Computed values

Calculations on potassium tetrafluoroscandate (KScF₄) (space group I4̄m2, No. 119) with DFT (LDA) yield a calculated band gap of 5.72 eV. Calculations on SrCaHfSnO6 (space group F-43m) (on the lattice of BaCaHfSnO6) with LAK yield a calculated band gap of 4.58 eV. Calculations on Cd₂HgZn₃S₆ (space group P3m1, No. 156) (on the lattice of Mg2HgZn3S6) with DFT-PBEsol yield a calculated band gap of 0.90 eV. With DFT (LDA), we obtain for Ta2InSnS4 (space group P-6m2) (+0.75% uniaxial strain along [0001]) a calculated band gap of 0.00 eV. With DFT-HSE06, we obtain for Hg₃Zn₃SeTe₅ (space group P3m1, No. 156) (+1.5% biaxial strain in the (0001) plane, other dimensions held) a calculated band gap of 0.50 eV. Calculations on CdMg₅Te₆ (space group C2, No. 5) (-1% uniaxial strain along [010]) with HSE06@PBE yield a calculated band gap of 0.94 eV. With DFT-HSE06, we obtain for rhombohedral LAO (space group R3̄c, No. 167) a calculated band gap of 5.55 eV. In the lab, LaAlO3 (R-3c) shows a band gap of 5.6 eV (single crystal, optical measurement). With DFT (LDA), we obtain for an isolated sheet of SnPtS₂Se₂ (+0.5% uniaxial strain in its plane, at right angles to a shortest lattice vector) a calculated band gap of 0.79 eV. With DFT-PBEsol, we obtain for In₃NAsSb (space group P3m1, No. 156) (+1.6% biaxial strain in the (0001) plane) a calculated band gap of 0.00 eV. Calculations on magnesium silicide (Mg₂Si) (space group Fm3̄m, No. 225) with DFT-PBE yield a calculated band gap of 0.20 eV. In experiments on it, the band gap is 0.78 eV (antifluorite). Calculations on beta-NaS (space group P63/mmc) (+0.5% uniaxial strain along [0001]) with GW (G0W0@PBE) yield a calculated band gap of 2.85 eV. With PBE0, we obtain for ordered GaP₀.₂As₀.₈ (space group R3m, No. 160) a calculated band gap of 2.12 eV. In experiments on GaP0.2As0.8 (alloy, F-43m), the band gap is 1.67 eV (polycrystal, 1e+17 carriers per cm³, 300 K, direct, electroreflectance). Calculations on WTi₂VO₈ (space group Pmmm, No. 47) (-1.5% uniaxial strain along [100]) with SCAN yield a calculated band gap of 0.00 eV. Calculations on NbPBr (space group P6̄m2, No. 187) (on the lattice of NbPCl) with PBE+D3(BJ) yield a calculated band gap of 0.00 eV. With DFT-r2SCAN, we obtain for Ta₃Ge (space group Pm3̄n, No. 223) (on the lattice of V3Ge) a calculated band gap of 0.00 eV. Experimentally, unstrained Ta3Ge (phase not stated) has a band gap of 0 eV (a metal, no gap). With HSE06@PBE, we obtain for YAl₂N₃ (space group Cmc2₁, No. 36) (-2% uniaxial strain along [010]) a calculated band gap of 3.54 eV.